Calculations on BaCu3O4 (space group Cmmm) with LDA yield a unit-cell parameter a of 5.424 Å, a cell parameter along the b axis of 10.86 Å and a lattice parameter c of 3.911 Å. Measurements on BaCu3O4 (Cmmm) find a = 5.54, b = 10.97, c = 3.94 Å (diffraction, on the paper's own axes).

With HSEsol, we obtain for NaAgLi2S2 (space group P-4m2, #115) a calculated band gap of 2.57 eV.